First-principles data

1. Co$_{3}$CuAl$_{2}$ [P4mm, No. 99]: r2SCAN average volume per atom 12 Å^3/atom
2. Zr$_{2}$InAlC [P4/mmm, No. 123]: LDA average volume per atom 17 Å^3/atom
3. α-boron, uniaxially strained by +1.5% along [11$\bar{2}$0]: PBEsol average volume per atom 7 Å^3/atom [measured: unstrained B (R-3m): volume 7.32 Å³/atom (diffraction)]
4. AuCuIn4 [P4/mmm], +0.5% biaxial strain in the (110) plane: r2SCAN average volume per atom 22 Å^3/atom
5. C15 HfNi2 [Fd-3m]: HSE12s average volume per atom 14 Å^3/atom [measured: volume 13.72 Å³/atom (diffraction)]
6. SnGe8Pb3 [Pmm2]: HSE06 average volume per atom 28 Å^3/atom
7. Rh$_{2}$ZnIn [P4/mmm, No. 123], +2% equibiaxial strain in (110): LDA average volume per atom 15 Å^3/atom
8. MgLaAg$_{2}$ [Fm$\bar{3}$m, No. 225]: r2SCAN average volume per atom 24 Å^3/atom